First-principles data

DFT-PBEsol gives Na2ZrO3 (Cmmm) (remark: doubtful) a direction-averaged hole mass m$_{h}$ (harmonic mean) of 1.303 m₀.

hybrid DFT (HSE06) predicts that Cd$_{3}$HgO$_{6}$Zn$_{2}$ (P1) has an atomic volume of 14.9 Å³/atom.

DFT (r2SCAN) gives PSb$_{3}$Si$_{4}$Ta$_{2}$V$_{2}$ (I4mm) a formation energy of -0.30 eV atom⁻¹.

DFT (r2SCAN) gives FeV$_{2}$ (Cmcm) (at the lattice parameters of Ti$_{2}$Fe) (remark: doubtful) a lowest q = 0 optical phonon frequency ν$_{opt}$ (minus sign if imaginary) of 135.2 cm⁻¹.

DD-r2SCANH gives monoclinic As$_{2}$Te$_{3}$ ((001) plane strained biaxially by -1%) a calculated band gap of 0.58 eV. In the lab, unstrained As2Te3 (monoclinic, C2/m) shows a band gap of 1.0 eV (0 K).

DFT (LDA) gives BeCN$_{2}$ (I$\bar{4}$m2) a B$_{0}$ of 132 GPa.

DFT-PBEsol gives Mg$_{3}$O$_{5}$Sr$_{2}$ (Immm) an orientationally averaged electronic relative permittivity ε$_{r}$,∞ of 3.810 and a polarization-averaged long-wavelength refractive index of 1.952.

rVV10 predicts that HfS$_{5}$SeSn$_{2}$ (Cm) has a B$_{0}$ of 35 GPa.

DFT-PBEsol gives BeHgS$_{2}$ (Cm) a lowest q = 0 optical phonon frequency ν$_{opt}$ (minus sign if imaginary) of 23.83 cm⁻¹.

DFT (r2SCAN) gives S$_{4}$SeZn$_{5}$ (Imm2) (remark: without LO-TO splitting) an ω$_{max}$(Γ) of 335 cm⁻¹.

PET-MAD-S 1.6 (machine-learned potential) gives gamma-N$_{5}$P$_{3}$ (uniaxial [100] strain of -2%) an atomic volume of 9.2 Å³/atom. Experiment gives unstrained N5P3 (Imm2) a volume of 9.25 Å³/atom (diffraction).

DFT (r2SCAN) predicts that HgS$_{2}$Zr (R$\bar{3}$m) (remark: without LO-TO splitting) has an ω$_{max}$(Γ) of 336 cm⁻¹.

SevenNet-0 (machine-learned potential) predicts that CoNiGe2Si2 (R-3m) has a lowest q = 0 optical phonon frequency ν$_{opt}$ (minus sign if imaginary) of 68.20 cm⁻¹.

DFT-PBEsol gives AsSbSnZn (R3m) an elastic constant C$_{33}$ of 91.72 GPa, an elastic constant C$_{44}$ of 17.61 GPa, a Poisson's ratio (Voigt–Reuss–Hill average) of 0.288, a polycrystalline longitudinal elastic wave velocity v$_{l}$ of 3.789 km/s, a transverse sound velocity v$_{t}$ of the polycrystalline aggregate of 2.067 km/s and a Debye temperature Θ$_{D}$ from the average sound velocity of 226.8 K.

hybrid DFT (HSE06) predicts that BeTe (F-43m) (+1.5% uniaxial strain along [001], other dimensions held) has a calculated band gap of 2.68 eV. When unstrained BeTe (F-43m) is measured, the band gap is 2.8 eV.

optB86b-vdW predicts that C$_{8}$La (P6/mmm) has a formation energy of -0.10 eV atom⁻¹.

SG4 predicts that cubic perovskite BaO$_{3}$Pb has an atomic volume of 15.7 Å³/atom. In the lab, BaO3Pb (C2/m) shows a volume of 15.47 Å³/atom (diffraction).

r2SCAN+rVV10 predicts that BiSSbSe$_{2}$ (P3m1) has a formation energy of -0.38 eV atom⁻¹.

hybrid DFT (HSE06) gives η-AuSn$_{4}$ (Ccce) (uniaxial [100] strain of -1.5%) (remark: doubtful) a strain energy per atom of 0.696 meV per atom.

DFT-PBEsol predicts that AlLaSe$_{2}$ (Pmn2$_{1}$) has a m$_{e}$* of 0.68 m₀.

hybrid DFT (HSE06) gives CsCuF$_{6}$Fr$_{2}$ (Fm$\bar{3}$m) a B$_{0}$ of 32 GPa.

DFT (r2SCAN) gives LiO$_{4}$PZn (I$\bar{4}$) (uniaxial [100] strain of -0.5%) (remark: without LO-TO splitting) an ω$_{max}$(Γ) of 1026 cm⁻¹.

DFT (LDA) predicts that R-Nb$_{2}$O$_{5}$ (C2/m) (uniaxial [010] strain of +2%) has a calculated band gap of 1.81 eV. In experiments on unstrained Nb2O5 (U3O8 type), the band gap is 3.3 eV.

B3LYP predicts that Al$_{3}$As$_{2}$P (Imm2) ((001) plane strained biaxially by -1.5%) has a calculated band gap of 2.65 eV.

hybrid DFT (HSE06) predicts that Ba$_{2}$InO$_{6}$Ta (Fm$\bar{3}$m) has a calculated direct gap E$_{g}$,dir of 5.969 eV.

BEEF-vdW predicts that F$_{2}$Fe$_{2}$OPb$_{2}$S$_{2}$ (I4/mmm) (-3% (001) biaxial strain, out-of-plane dimension fixed) has a total magnetic moment per atom of 0.85 Bohr magnetons per atom.

hybrid DFT (HSE06) predicts that Bi$_{2}$O$_{6}$PbTi (R3) has a density of 8.192 g/cc, an average nearest-neighbor distance of 2.079 angstrom, an a-axis lattice constant of 5.902 angstrom, a unit-cell parameter c of 15.50 angstrom and an avg. NN distance at the Ti site (6 neighbors) of 2.018 angstrom.

DFT-PBEsol predicts that Be$_{5}$MgS$_{4}$Te$_{2}$ (P3m1) has a lowest q = 0 optical phonon frequency ν$_{opt}$ (minus sign if imaginary) of 46.79 cm⁻¹.

PET-OMat-S (machine-learned potential) gives Ga2Al3Sb3As2 (Imm2) a Debye temperature Θ$_{D}$ from the average sound velocity of 294.1 K.

DFT-PBEsol predicts that AuBaO$_{2}$ (P6$_{3}$/mmc) has a B$_{0}$ of 52 GPa.

SevenNet-l3i5 (machine-learned potential) gives Mo$_{2}$Si (I4/mcm) (at the lattice parameters of Ta$_{2}$Si) a lowest q = 0 optical phonon frequency ν$_{opt}$ (minus sign if imaginary) of 95.53 cm⁻¹.

DFT (r2SCAN) predicts that Y2Zn2Te (P-6m2) has a density of 5.939 g/cc, an average nearest-neighbor distance of 2.855 angstrom, an a-axis lattice constant of 4.262 angstrom, a unit-cell parameter c of 7.750 angstrom and an avg. NN distance at the Zn site (3 neighbors) of 2.461 angstrom.